Calculated properties

* ZrNb3Ti2Ge4 (space group #38): PBEsol+DMFT theoretical energy band gap 0.00 eV
* Mg2Cd3SeTe4 (space group #160): HSE12 theoretical energy band gap 1.74 eV
* NbRu3Ni2Al4 (space group #38), (010) facet, slab thickness = 6.3 Å: HISS theoretical energy band gap 0.00 eV
* Mg3InLa2PtLi (space group #8): PBEsol theoretical energy band gap 0.00 eV
* WIr2Ga, (110) film, about 10 Å thick, with In for the outermost Ga: r²SCAN theoretical energy band gap 0.00 eV
* B2NP (space group #26): HSE06 theoretical energy band gap 1.69 eV
* FrRbK2Br3Cl (space group #6): HSE06 theoretical energy band gap 5.34 eV
* Ca6Sb5P (space group #157): r²SCAN theoretical energy band gap 0.00 eV
* VRh4Pt4 (space group #139), (100) facet, slab thickness = 8.1 Å: HSE06 theoretical energy band gap 0.00 eV
* Sb4STe5 (space group #12), ultrathin sheet, 2 layers thick: rSCAN theoretical energy band gap 0.52 eV
* L12 YPd3, (111) facet, slab thickness = 11.7 Å: sX-LDA theoretical energy band gap 0.00 eV [observed: bulk YPd3 (Pm-3m): band gap 0 eV (a metal, no gap)]
* ZrS (space group #129), (100) facet, slab thickness = 5.4 Å: r²SCAN theoretical energy band gap 0.00 eV [observed: bulk ZrS (NaCl type, Fm-3m): band gap 0 eV (a metal, no gap)]
* Sc3Se2S2 (space group C2/m), (001) surface, 6.4 Å film: r²SCAN theoretical energy band gap 0.00 eV
* Mn3Ge2 (space group #166), (10-11) facet, slab thickness = 16.8 Å: PBEsol (remark: doubtful) theoretical energy band gap 0.00 eV
* BaCoNiP2, (100)-oriented slab, approx. thickness 8 Å, Sr instead of the outermost Ba: r²SCAN theoretical energy band gap 0.00 eV
* Ni4Cu3Al (space group #139), (100) facet, slab thickness = 5.4 Å: HSE06 theoretical energy band gap 0.00 eV
* PdAg8 (space group #139): r2SCAN+rVV10 theoretical energy band gap 0.00 eV
* tetragonal zircon BiVO4 (space group #141), (100) facet, slab thickness = 7.3 Å: PBEsol theoretical energy band gap 3.04 eV
* Y3PtGa3Sn2 (space group #189), (10-10) facet, slab thickness = 6.3 Å: PBEsol theoretical energy band gap 0.00 eV
* BaGaAlTe4 (space group P4/nbm), (100) surface, 8.4 Å film: HSE12 theoretical energy band gap 2.75 eV
* CoAg2Cu (space group R3m), (11-20) surface, 6.8 Å film: PBEsol theoretical energy band gap 0.00 eV
* Nb3CrAl2C2 (space group P3m1), (11-20) surface, 4.6 Å film: HSE06 theoretical energy band gap 0.00 eV
* Ge5Te6 (space group C2/m), (110) surface, 17.5 Å film: HSE06 (remark: doubtful: the cells may differ in a second way, such as a distortion that only some of them made, so their differences needn't come from the stated change) theoretical energy band gap 0.00 eV
* YPt3P (space group #107), (100) facet, slab thickness = 5.9 Å: MS1 theoretical energy band gap 0.00 eV
* AlGaGe4Sb2 (space group I-4): r²SCAN theoretical energy band gap 0.26 eV
* Cu2Al3 (space group #69): HSE06 theoretical energy band gap 0.00 eV
* CaZnPH (space group #186), (11-20) facet, slab thickness = 9.9 Å: HISS theoretical energy band gap 2.28 eV
* YbNi4P2 (space group #136), (001) facet, slab thickness = 3.5 Å: HSE06 theoretical energy band gap 0.00 eV [observed: bulk YbNi4P2 (P42/mnm): band gap 0 eV (a metal, no gap)]
* K2Ir2TeSe3 (space group #8): PBEsol theoretical energy band gap 0.81 eV
* Li2SrSnSe4 (space group I-42m): rev-vdW-DF2 theoretical energy band gap 1.68 eV
* ScHfIrPd (space group #216), (110) facet, slab thickness = 6.9 Å: r²SCAN theoretical energy band gap 0.00 eV
* InGa2AlS6 (space group #15), (001) facet, slab thickness = 6.2 Å: PBEsol theoretical energy band gap 1.97 eV